Computed values

ZrV2O6 (Cm) | r2SCAN+U, with HSE06's ε∞ | static k value 28.1
SrCaLaBiO6 (Pc) | r2SCANh | static k value 18.4
Ca2GeO4 (Cmc2_1) | r2SCAN0 | static k value 45.7
Mg3ZnTe4 (P-43m) | HSEsol | static k value 7.9
SrV3O7 (Pmmn) | r2SCAN+U, with HSE06's ε∞ | static k value 7.8
V3O7(OH) (P2_1/m) | r2SCAN+rVV10 | static k value 15.1
ordered BiSbTe1.5Se1.5 (R3m) | r2SCAN+rVV10 | static k value 81.2
SrZn2O3 (Pmn2_1) | r²SCAN | static k value 11.2
calcite-type InBO3 (R-3c) | r2SCANh | static k value 9.2
sodalite-type Ca4Al6O13 | r²SCAN | static k value 6.4
α-SrTa2O6 | r2SCANh | static k value 45.1; vs expt.: SrTa2O6 (phase not stated): static permittivity = 110
MgMnF5 (P-1) | r2SCAN+U, with HSE06's ε∞ | static k value 5.7
In2Si2O7 (C2/m) | r2SCANh | static k value 8.5
4H-ZnS | r2SCANh | static k value 8.2; vs expt.: ZnS (F-43m): static permittivity = 8.9 (300 K, oscillator fit to infrared reflectivity)
Mg2GaSbO6 (R3) | r²SCAN | static k value 11.4
Ni3Mo2O8(TeO3) (C2/m) | r2SCAN+U, with HSE06's ε∞ | static k value 9.1
Na2CdGeO4 (I-4) | r²SCAN | static k value 6.5
Ba2SrMoO6 (P21/c) | r2SCANh | static k value 27.6
olivine-type Cd2GeO4 (Pnma) | r²SCAN | static k value 9.1
Li2SnSe3 (Cc) | r2SCANh | static k value 7.8
Cs3VF8 (P6_3mc) | r2SCAN+U | static k value 7.1
ordered Mg0.5Zn0.5O (P3m1) | r²SCAN | static k value 7.2
CdTi2O5 (Cmcm) | r²SCAN | static k value 10.2
Ca4MnSe5 (I-4) | r2SCAN+rVV10, with HSE06's ε∞ | static k value 6.3
ordered Mg0.5Hg0.5O (R-3m) | HSEsol | static k value 7.9
Ba2OTe (P4/nmm) | HSEsol | static k value 11.5
Ba7W4O19 (C2/m) | r2SCANh | static k value 39.8
Li3Zn2SbO6 (C2/m) | r2SCANh | static k value 18.4
LuCuS2 (P3m1) | r2SCANh | static k value 13.1
RbCuO2 (Cmcm) | r²SCAN | static k value 6.2
HgIn2Se4 (I-4) | r2SCAN+rVV10 | static k value 12.6
CsAlO2 (Fd-3m) | r2SCAN0 | static k value 10.8